crystal  space group  case  observed  theory  compression modulus [GPa]
YAG (Al₅O₁₂Y₃)  Ia3̄d, no. 230  -  bulk modulus 186 GPa (garnet)  GGA-PBEsol  181
Be4B  P4/nmm  -  bulk modulus 123 GPa (298 K, adiabatic)  HSE06+D3  152
otavite (CCdO₃)  -  -  bulk modulus 98 GPa (powder, 295 K, X-ray P-V data to 7.3 GPa)  HSE  100
half-Heusler CoSbZr  -  -  bulk modulus 135 GPa  LAK  132
wurtzite AlN  P6₃mc, no. 186  on the r2SCAN structure  bulk modulus 202 GPa (wurtzite)  RPA  206
rutile GeO₂  -  -  bulk modulus 259 GPa (single crystal, ultrasonics)  PBEsol, Reuss's bound at 300 K, on the crystal relaxed again in that  209
spinel N₄Sn₃  Fd3̄m, no. 227  -  bulk modulus 158 GPa (powder, high-pressure X-ray diffraction in argon)  revPBE+D3  171
strontianite (CO₃Sr)  -  -  bulk modulus 58 GPa (strontianite, isothermal, pressure derivative assumed 4, DAC compression)  optB86b-vdW, Reuss's bound, as under hydrostatic pressure  61
zinc-blende InP  -  -  bulk modulus 72.5 GPa  PET-OMAD, Reuss's bound at 300 K, on a structure that the potential relaxed and DFT didn't  64
β-AgI  P63mc  -  bulk modulus 24 GPa (β)  vdW-DF-cx  32
BIBO (B₃BiO₆)  -  -  bulk modulus 38 GPa (high-pressure powder XRD)  vdW-DF2, Reuss's bound, as under hydrostatic pressure  30
FK  Fm3̄m, no. 225  -  bulk modulus 30.5 GPa (NaCl structure, 298 K, adiabatic)  HSE  32